DFT results

PbHg₂SeTe₂ (Cm); PET-OMAD-S (machine-learned potential); atomic volume 35.1 Å^3/atom
Ta₅AgIn₄ (P4/mmm), at 16 GPa; PBEsol; atomic volume 17.0 Å^3/atom
C8H7Cl4N2O2 (P21/m), at 3 GPa; rVV10; atomic volume 10.5 Å^3/atom; vs observed: C8H7Cl4N2O2 (P21/m) at ambient pressure: volume = 11.99 Å³/atom (100 K, diffraction)
Sn₂TiS₄Se₂ (C2/m); r²SCAN+D3(BJ); atomic volume 23.0 Å^3/atom
MnNi3Co (I4mm); SevenNet-l3i5 (machine-learned potential); atomic volume 11.2 Å^3/atom
TaCoIrAl₅ (P1); PBEsol; atomic volume 14.3 Å^3/atom
ordered Ge₀.₇₅Si₀.₂₅ (C2/m), +1.5% strain applied along the [100] axis; Tersoff (force field); atomic volume 22.2 Å^3/atom
Mg₇S₂Se₂Te₃ (R3m); HSE06; atomic volume 28.1 Å^3/atom
MgCuSTe (P4/mmm), at 3 GPa; MS-B86bl; atomic volume 19.2 Å^3/atom
AgZn₅ (F-43m); HSE12s; atomic volume 15.7 Å^3/atom
SrVO2H (P4/mmm); SevenNet-l3i5 (machine-learned potential); atomic volume 12.0 Å^3/atom
ordered Ge₀.₇₅Sn₀.₂₅Se₀.₅Te₀.₅ (P4/mmm); PET-OMAD-S (machine-learned potential); atomic volume 25.2 Å^3/atom
Mg₂Hf₄CN (P-3m1); PET-OMAD-S (machine-learned potential); atomic volume 17.2 Å^3/atom
Ca₂SnO₄ (calcium orthostannate) (Pbam), +1% isotropic strain within the (100) plane; PBEsol; atomic volume 13.1 Å^3/atom; vs observed: unstrained Ca2SnO4 (Pbam): volume = 13.02 Å³/atom (diffraction)
Zr₂PdCu (P4/mmm), -1% strain applied along the [110] axis; PET-OMAD-S (machine-learned potential); atomic volume 17.4 Å^3/atom
p-chloranil (C₆Cl₄O₂), at 1.5 GPa; vdW-DF-C09; atomic volume 14.1 Å^3/atom; vs observed: C6Cl4O2 (P21/c) at ambient pressure: volume = 17.01 Å³/atom (100 K, diffraction)